DFT results

Task: estimate the r2SCAN result for a (100) slab of tetragonal silver cadmium gallium selenide (AgCd2GaSe4) (I-42m) (9.0 Å film).
Answer: calculated minimum vertical band gap 1.561 eV
When bulk AgCd2GaSe4 (Pmn21) is measured, the band gap is 1.7 eV (293 K, optical absorption edge).

Q: What does LDA give for the (11-20) rhombohedral Li2YO6I surface (R-3) (10.3 Å film)?
A: The calculated minimum vertical band gap is 1.568 eV.

Q: What does MGGAC give for the (11-20) surface of CsYSnCl6 (P312) (3.6 Å film)?
A: The calculated minimum vertical band gap is 3.508 eV.

Q: What does HSEsol give for the (11-20) surface of Hg2ZnSTe2 (P3m1) (8.7 Å film)?
A: The calculated minimum vertical band gap is 1.635 eV.

Task: estimate the PBEsol+U result for a (100) slab of tetragonal silver zinc vanadium oxide (AgZnVO4) (I-4) (7.6 Å film).
Answer: calculated minimum vertical band gap 2.451 eV

Task: estimate the HSE06 result for the (100) tetragonal CaAgAsO4 surface (I-4) (13.9 Å film).
Answer: calculated minimum vertical band gap 3.308 eV

Task: estimate the sX-LDA result for rhombohedral rubidium beryllium phosphide (Rb4BeP2) (R-3m).
Answer: calculated minimum vertical band gap 1.184 eV

Q: What does GAM give for the (100) tetragonal Cs2NbSeCl5 surface (I4mm) (7.3 Å film)?
A: The calculated minimum vertical band gap is 1.905 eV.

Task: estimate the HSE06 result for a two-dimensional structure of rhombohedral scandium aluminum chloride (ScAlCl6) (R3) (1 layer).
Answer: calculated minimum vertical band gap 5.410 eV

Task: estimate the LDA result for tetragonal zirconium nickel gallium antimonide (Zr2Ni2GaSb) (I-42d).
Answer: calculated minimum vertical band gap 0.602 eV

Q: What does HSE06 give for Ga5P2AsSb2 (Imm2)?
A: The calculated minimum vertical band gap is 0.921 eV.

Q: What does HSE06 give for a (100) slab of orthorhombic rubidium palladium selenide (Rb2PdSe2) (Immm) (3.8 Å film)?
A: The calculated minimum vertical band gap is 0.803 eV.

Q: What does TASK give for the (10-11) trigonal Cs2Sb2Al2O7 surface (P-3m1) (8.7 Å film)?
A: The calculated minimum vertical band gap is 3.065 eV.

Q: What does r2SCAN give for the (110) pyrite-type MgTe2 surface (7.4 Å film)?
A: The calculated minimum vertical band gap is 1.185 eV.

Task: estimate the r2SCAN result for a (0001) slab of trigonal sodium scandium bromide (Na3ScBr6) (P-31c) (19.4 Å film).
Answer: calculated minimum vertical band gap 3.564 eV

Q: What does r2SCAN give for a (100) slab of tetragonal silver copper indium sulfide (AgCuIn2S4) (I-42m) (11.3 Å film)?
A: The calculated minimum vertical band gap is 0.709 eV.